Calculated properties

* Ta5NbC3N3 (Amm2), (010) slab, 9.1 Å thin film: PET-OMAD-S (machine-learned potential) surface formation energy 3.41 J/m2
* YBiSSe2 (R3m), two-dimensional (2D) nanosheet, 1L nanosheet: PBE+D3(BJ) energy of cleavage 0.38 J/m2
* chalcopyrite ZnGeAs2 (I-42d): GGA-PBEsol E_form -0.13 eV per atom [observed: formation enthalpy = -73.2 kJ/mol]
* Cu3In2AlO6 (C2/m), neutral Al-on-Cu antisite (4-fold site), 36-atom cell, from the pure elements: MACE-MPA-0 (machine-learned potential) formation energy -1.51 eV
* KYS2 (R-3m), (11-20) surface, 6.1 Å film: r2SCAN+D3(BJ) VBM depth below vacuum 4.45 eV
* Mo2S2SeTe, sheet: SCAN (remark: doubtful) VBM depth below vacuum 4.97 eV
* SnSi2 (P3m1), cobalt on the silicon site (site 6 of 8), 1 in every 32 substituted: GGA-PBEsol (remark: doubtful) substitutional energy 0.94 eV
* TaNbTi6Si8 (Fmmm): AM05 electronic density of states near the Fermi level (within about 0.4 eV) 0.617 states/eV per atom
* MoSSe (P6_3mc), neutral interstitial sulfur, cell size N_atoms = 24: PBE+D3(BJ) calculated widest gap in the density of states around EF 0.266 eV, calculated gap between the highest occupied and lowest unoccupied levels 0.266 eV [observed: MoSSe (P3m1): optical gap = 1.68 eV (film, 1 layer, photoluminescence)]
* L10 AuCu, (110) slab, 12.0 Å thin film: GGA-PBE work function φ 5.00 eV
* HfTiO4 (I41/a): MACE-MPA-0 (machine-learned potential) (remark: doubtful: the cell and its end members may not have kept one structure) alloy formation enthalpy from the P42/nmc parent compounds HfO2 and TiO2 -62.08 meV/atom
* ordered Si0.5Sn0.5 (Imm2), (100) slab, 6.3 Å thick hydrogen-passivated film: r²SCAN E_vac − E_CBM 3.21 eV
* NiAs-type CrSb (P6_3/mmc), (10-10) slab, 10.4 Å thin film: DFT-LDA (remark: doubtful: a reported test of magnetic order or of stability may not show what is said of it) net spin moment 1.47 μ_B/atom
* vacancy-ordered double perovskite K2PtBr6 (Fm-3m), (111) surface, 18.3 Å film: GGA-PBE avg. NN distance rNN 2.748 Å, film thickness measured between the outermost atomic centers 15.11 Å, closest atom–atom distance 2.501 Å
* ordered GaTe0.125S0.125Se0.75 (Cm): PBE0@PBE calculated band gap 2.19 eV
* Fe3Co2Ni (P-3m1): SevenNet-l3i5 (machine-learned potential) (remark: without LO-TO splitting) highest Γ-point phonon frequency 261 cm⁻¹